First-principles data

| Crystal | Symmetry | Functional | Volume [Å³ per atom] | expt. |
|---|---|---|---|---|
| rhombohedral Mg1 Pt1 S3 | No. 148 | r2SCAN+rVV10 | 18.5 | - |
| Ti6Be2BC6 | R-3m | DFT-PBEsol | 9.4 | - |
| triclinic Cu3 K2 O12 Se4 | No. 2 | r2SCAN+U | 14.7 | - |
| Hf3Ta7C6 | R-3m | DFT-r2SCAN | 13.6 | - |
| tetragonal Cu1 O5 Zn4 | No. 82 | r2SCAN+U | 11.6 | - |
| K2PdH6 | Fm-3m | r2SCAN+rVV10 | 14.5 | - |
| trigonal As1 Cd1 Ga1 Se1 | No. 156 | DFT-r2SCAN | 25.5 | - |
| orthorhombic Ge1 Hg1 Se3 | No. 17 | r2SCAN+rVV10 | 27.8 | - |
| monoclinic tantalum oxytribromide | No. 11 | r2SCAN+rVV10 | 28.3 | - |
| hexagonal Pt3 V1 | No. 194 | DFT-r2SCAN | 14.8 | Pt3 V1 (Pm-3m): volume 14.59 Å³/atom (diffraction) |
| tetragonal Cu5 Pd4 | No. 139 | DFT-r2SCAN | 13.1 | - |
| MoRuGa2Si2 | F222 | DFT-r2SCAN | 13.8 | - |